Task: estimate the PBE0@PBE result for monoclinic ordered In0.5Ga0.5N (space group Cm, no. 8) (uniaxially strained by +1.6% along [100], zero transverse strain).
Answer: calculated band gap 1.80 eV
Experiment gives In0.5Ga0.5N (alloy, wurtzite, P63mc) a band gap of 1.75 eV (film, 295 K, optical absorption).

Q: What does HSE06@PBE give for trigonal NaSbCl2I2 (space group P3m1, no. 156) (at a pressure of 3 GPa)?
A: The calculated band gap is 2.09 eV.

Q: What does GGA-PBE give for orthorhombic Hf4CN3 (space group Cmmm, no. 65) (uniaxially strained by +1.5% along [010], zero transverse strain)?
A: The calculated band gap is 0.00 eV.

Q: What does HSE give for a 2D slab of WS2 (biaxial strain ε∥ = +1%)?
A: The calculated band gap is 2.12 eV.

Q: What does PBE0@PBE give for cristobalite-type BAsO4?
A: The calculated band gap is 7.09 eV.

Q: What does vdW-DF give for orthorhombic TiVO4 (space group Pmn2_1, no. 31)?
A: The calculated band gap is 0.00 eV.

Task: estimate the GW (G0W0@LDA) result for rhombohedral LiNbO3 (space group R3m, no. 160).
Answer: calculated band gap 4.44 eV
Experimentally, LiNbO3 (R3c) has an optical gap of 3.8 eV (single crystal, approximate, absorption edge at 330 nm).

Task: estimate the mBJ result for rhombohedral ordered AlSb0.5P0.5 (space group R3m, no. 160).
Answer: calculated band gap 1.05 eV

Q: What does GW (G0W0@PBE) give for MgZnO2 (space group P3m1) (+3% biaxial strain in the (0001) plane, other dimensions held)?
A: The calculated band gap is 3.16 eV.
In the lab, MgZnO2 (alloy, P63mc) shows a band gap of 4.5 eV (film).

Q: What does WC give for TiCu (space group P-6m2) (-1.6% biaxial strain in the (0001) plane)?
A: The calculated band gap is 0.00 eV.

Task: estimate the GGA-PBE result for SnGeSi4As8 (space group Pm).
Answer: calculated band gap 0.00 eV

Task: estimate the GGA-PBEsol result for rhombohedral Y2PbTiO6 (space group R32, no. 155) (at the lattice parameters of Y2PbZrO6).
Answer: calculated band gap 1.38 eV

Task: estimate the GGA-PBE result for tetragonal RuCoNiAl3 (space group P4mm, no. 99) (at the lattice parameters of RuIrNiAl3).
Answer: calculated band gap 0.00 eV

Task: estimate the LDA (VWN) result for SnCdSTe (space group R3m) (on the lattice of SnGeSTe).
Answer: calculated band gap 0.00 eV

Task: estimate the r²SCAN result for trigonal Al3P2As (space group P3m1, no. 156).
Answer: calculated band gap 1.71 eV

Q: What does GFN1-xTB (tight binding) give for Mo4S7Se (space group P3m1) (remark: doubtful: it relaxed to a cell whose proportions differ from the given one's by over 8%)?
A: The calculated band gap is 0.47 eV.